Computed values

compound & symmetry & system & method & remark & calculated bandgap [eV] & lab value \\
\hline
MgGa$_{2}$(0001) slab & P6$_{3}$/mmc & film thickness 10.2 Å & optB88-vdW & - & 0.0 & - \\
Co$_{5}$Pt$_{3}$Ge$_{4}$ & Pm & - & PBEsol & - & 0.0 & - \\
Co$_{3}$PtNi$_{2}$(11$\bar{2}$0) slab & P3m1 & film thickness 7.7 Å & HSE06 & - & 0.0 & - \\
Fe$_{5}$Co$_{3}$PtNi & P4mm & - & HSE06 & - & 0.0 & - \\
ordered Hg$_{0.8}$Zn$_{0.2}$S(100) slab & I$\bar{4}$m2 & film thickness 4.1 Å & SOGGA & - & 1.3 & - \\
BaCu2Al & Pmmn & (010) surface, 10.4 Å film & r²SCAN & - & 0.0 & - \\
ReO$_{3}$ & P6/mmm & - & HSE12s+SOC & - & 0.0 & ReO3 (Pm-3m): band gap = 0 eV (metallic, no gap) \\
Ni9Al2Ga & P4/mmm & - & PBEsol+DMFT & - & 0.0 & - \\
Al4PAsSb2 & P3m1 & (11-20) surface, 4.1 Å film & PBEsol & - & 1.7 & - \\
Pt$_{5}$Ag & Cmmm & - & HSE06 & - & 0.0 & - \\
La$_{2}$FePdO$_{6}$(11$\bar{2}$0) slab & R$\bar{3}$ & film thickness 8.5 Å & r2SCAN+rVV10 & not the ground state & 0.3 & - \\
Y3Cu2 & Cmmm & (100) surface, 8.9 Å film & MS0 & - & 0.0 & - \\
Cs3RbC4O4 & Amm2 & - & RS-DDH & - & 4.7 & - \\
InTe & R$\bar{3}$m & nanosheet, 2L & HSE06+D3 & - & 1.6 & InTe (P63/mmc): band gap = 2.1 eV (film, 1 layer, scanning tunnelling spectroscopy) \\
ordered Ba$_{0.75}$Sr$_{0.25}$O$_{2}$ & Immm & - & HSE06 & - & 3.9 & - \\
ordered GaTe$_{0.5}$S$_{0.5}$ & P$\bar{3}$m1 & - & HSE06+D3 & - & 1.5 & - \\
Au$_{2}$Al & - & (110)-cut slab, roughly 10 Å in thickness, outermost Au sites occupied by Hg & HSE12s & - & 0.0 & - \\
Mn$_{2}$AlSi & - & (100)-cut slab, slab thickness of about 8 Å, indexed in the ordered cell, Al atoms nearest the surface replaced with Zn & PBEsol+DMFT & - & 0.0 & - \\
YNi$_{2}$In(11$\bar{2}$0) slab & R$\bar{3}$m & film thickness 6.6 Å & r²SCAN & - & 0.0 & - \\
Ir$_{2}$Si(010) slab & Pnma & film thickness 6.0 Å & TM & - & 0.0 & - \\
BaPdO$_{3}$ & P6$_{3}$mc & - & GW (G0W0 from HSE06) & - & 3.9 & - \\
MgHfZn$_{2}$(110) slab & Fm$\bar{3}$m & film thickness 4.6 Å & r²SCAN & - & 0.0 & - \\
Ta3WMn2 & P4/mmm & (110) surface, 8.7 Å film & HSE06 & - & 0.0 & - \\
Sn$_{2}$ZnO$_{3}$ & Pmn2$_{1}$ & nanosheet, 2L & HSE12 & - & 2.7 & - \\
MnCu$_{3}$Al$_{6}$(11$\bar{2}$0) slab & P3m1 & film thickness 4.1 Å & PBEsol & - & 0.0 & - \\
FrLiAg$_{2}$S$_{2}$ & C2/m & - & PBE0 & - & 3.9 & - \\
Ba$_{3}$Ge$_{4}$(100) slab & Immm & film thickness 4.2 Å & HSE06 & - & 0.0 & - \\
Zr2Ni4ZnAl & P-3m1 & (10-10) surface, 7.0 Å film & HSE06 & - & 0.0 & - \\
HfZrTaTeSe5 & Cm & - & HSE06+D3(BJ) & - & 0.0 & - \\
Sn$_{2}$NiF$_{6}$(10$\bar{1}$0) slab & P$\bar{3}$ & film thickness 5.1 Å & PBEsol & - & 0.5 & - \\
ScIn$_{2}$Se$_{4}$ & R$\bar{3}$m & nanosheet, 1-layer slab & HSE06+D3(BJ) & - & 0.0 & - \\
CdZn$_{2}$O$_{3}$(100) slab & I$\bar{4}$m2 & film thickness 5.0 Å & r2SCAN+D4 & - & 1.1 & - \\